Calculated properties

| crystal | symmetry | case | functional | result | observed |
|---|---|---|---|---|---|
| CuPd2Fe | I4/mmm | up-up-down-down magnetic structure | WC | largest single-site spin moment (m_max) 3.171 μB; ΔE vs. the FM-start solution 83.17 meV per Fe atom | - |
| ordered MgMnS1.5Te0.5 | Cm | uud state | MS1 | largest single-site spin moment (m_max) 4.401 μB; relative total energy (ferromagnetic start = 0) -107.9 meV per Mn atom | - |
| ordered Mg0.5Cd0.5Mn2SSe2 | P1 | at the lattice parameters of MgCdZn4S2Se4 | r2SCAN meta-GGA | largest single-site spin moment (m_max) 4.381 μB | - |
| CrCuO2 | P63/mmc | spiral magnetic structure, 90° turn angle | AM05 | largest single-site spin moment (m_max) 2.795 μB; ΔE relative to the FM-initialised state -1.552 meV per Cr atom | CrCuO2 (R-3m): ordered moment 2.8 μB (for Cr, give or take 0.2, the largest moment of an elliptical helix, at 5 K, by neutron diffraction, on a single crystal) |
| OsCsBr6 | R-3m | - | rVV10+SOC | largest single-site spin moment (m_max) 1.722 μB; largest absolute orbital contribution to an atom's magnetic moment 0.011 μB | - |
| AuCr2Se4 | Fd-3m | spin-parallel state | MVS | largest single-site spin moment (m_max) 3.166 μB | - |
| InCo3Mn2 | P-3m1 | - | DFT (PBEsol) | largest single-site spin moment (m_max) 2.867 μB | - |
| Ba2FeNbO6 | Fm-3m | - | HSEsol | largest single-site spin moment (m_max) 4.219 μB | - |
| MnScS3 | Pnma | - | HSE06 hybrid DFT | largest single-site spin moment (m_max) 3.991 μB | - |
| CoC4N2H4I2 | Cmmm | - | r2SCAN+rVV10 | largest single-site spin moment (m_max) 0.974 μB | - |
| β-Pu2O3 | - | +3.6% [11-20] uniaxial strain | DFT (PBEsol) | largest single-site spin moment (m_max) 4.187 μB; E_strained − E_unstrained 5.834 meV atom⁻¹; uniaxial normal stress (compression negative) 3.618 GPa | unstrained Pu2O3 (P-3m1): ordered moment 0.6 μB (powder, for Pu, neutron diffraction below the Neel temperature of 19 K) |
| CrCsSb2S7 | C2 | spiral magnetic structure, 120° turn angle | PBEsol+U | largest single-site spin moment (m_max) 2.877 μB; ΔE relative to the FM-initialised state 1.112 meV per Cr atom | - |